First-principles data

| compound | symmetry | system | theory | result | experiment |
|---|---|---|---|---|---|
| tetragonal intermetallic CoSn2 | I4/mcm | - | DFT-PBE | calculated density 8.82 g/cm3; energy relative to the most stable decomposition products 16 meV per atom; cohesive energy (E_coh) 3.83 eV per atom; total DOS at the Fermi energy 0.54 per eV per atom | - |
| orthorhombic potassium platinum arsenide (K2PtAs2) | Cmcm | - | DFT-r2SCAN | heat of formation -0.63 eV per atom | - |
| orthorhombic intermetallic Zr3TaNi2 | Fmm2 | - | DFT-PBE | calculated density 8.98 g/cm3; energy relative to the most stable decomposition products 42 meV per atom; cohesive energy (E_coh) 6.32 eV per atom; total DOS at the Fermi energy 0.87 per eV per atom | - |
| rhombohedral strontium hafnium oxide (SrHfO3) | R-3c | - | DD-r2SCANH with spin-orbit coupling | calculated VBM–CBM gap 6.80 eV | SrHfO3 (cubic perovskite, Pm-3m): band gap 6.1 eV |
| orthorhombic intermetallic CsPbBi | C2221 | - | DFT-HSE06 | calculated Eg (direct) 1.29 eV | - |
| MnBeSi | Imm2 | no spin | DFT-r2SCAN | heat of formation -0.05 eV per atom | - |
| orthorhombic GaOBr | Pca21 | - | r2SCAN+D4 | total magnetic moment per atom 0.00 Bohr magnetons per atom | - |
| orthorhombic zinc vanadium nitride (Zn2VN3) | Cmc21 | - | DFT-HSE06 | calculated VBM–CBM gap 2.34 eV | Zn2VN3 (alloy, P63mc): band gap 2.15 eV (film, optical transmittance edge) |
| orthorhombic vanadium oxide (V3O4) | Cmmm | - | r2SCAN+U | transport spin polarization for the optimal current direction 0.0 %; maximum altermagnetic spin splitting 0.00 eV; avg. altermagnetic splitting ΔE_avg 0.000 eV | - |
| cubic palladium antimonide (Pd3Sb) | Fm-3m | compare: mixture | DFT (LDA) | DFT-LDA atomic volume 15.49 A^3/atom; energy of formation ΔEf (DFT-LDA) -0.374 eV per atom | - |
| KMnO2 | Pmma | - | r2SCAN+U+rVV10 | heat of formation -1.96 eV per atom | - |
| paramontroseite VO2 | Pnma | - | r2SCAN+U fit to orders, mean field | mean-field TC from exchange constants fitted to the energies of magnetic configurations 134 K | - |
| trigonal lithium aluminum oxide (Li3AlO3) | P-31m | - | DFT-r2SCAN | G 81.6 GPa; modulus of elasticity 195 GPa | - |
| trigonal Ir3SeBr7 | P3m1 | - | r2SCAN+rVV10 | calculated density 7.31 g/cm3; energy relative to the most stable decomposition products 27 meV per atom; cohesive energy (E_coh) 3.62 eV per atom | - |
| rhombohedral lithium nickel iron oxide (Li3NiFe3O8) | R-3m | - | r2SCAN+U | heat of formation -1.69 eV per atom | - |
| rocksalt NiO | - | transition: Néel | PBE+U linear response, Monte Carlo | T_N (linear response) 318 K | Néel temperature 525 K (NaCl type) |